We ran r²SCAN+U on monoclinic manganese tin iodide (MnSnI$_4$) [#12] and found that its computed VBM–CBM gap is 2.40 eV.
When chalcopyrite-type LiN$_2$P is calculated with HSE, the computed VBM–CBM gap is 5.14 eV.
We ran HSE on Cu2HgSnTe2Se2 [Fmm2] and found that its computed VBM–CBM gap is 0.17 eV.
When monoclinic lanthanum zirconium titanium oxide (La$_{24}$ZrTi$_{11}$O$_{60}$) [#6] is calculated with HSE, the computed VBM–CBM gap is 5.14 eV.
We ran evGW0 on zinc-blende CdS [F-43m] and found that its computed VBM–CBM gap is 2.47 eV. In the lab, it shows a band gap of 2.42 eV (sphalerite, 298 K).
When InRuO4 [I41md] is calculated with HSE, the computed VBM–CBM gap is 1.83 eV.
We ran HSE on monoclinic AsBi$_3$Te$_3$ [#11] and found that its computed VBM–CBM gap is 0.38 eV.
When Y16Bi15MnO48 [P1] is calculated with r²SCAN, the computed VBM–CBM gap is 2.03 eV.
When tetragonal strontium nickel molybdenum oxide (Sr$_2$NiMoO$_6$) [#87] is calculated with HSE, the computed VBM–CBM gap is 3.38 eV. As measured, Sr2NiMoO6 (I4/m) has a band gap of 2.1 eV (nanostructure, optical absorption).
We ran DD-r²SCANH with spin-orbit coupling on cubic silver tantalum sulfide (Ag$_3$TaS$_4$) [#215] and found that its computed VBM–CBM gap is 3.46 eV.
We ran HSE on cubic Ca$_{48}$Ge$_7$O$_{64}$Si [#225] and found that its computed VBM–CBM gap is 4.26 eV.
We ran r²SCAN on rhombohedral Al$_2$O$_7$Sb$_2$Sr [#155] and found that its computed VBM–CBM gap is 3.72 eV.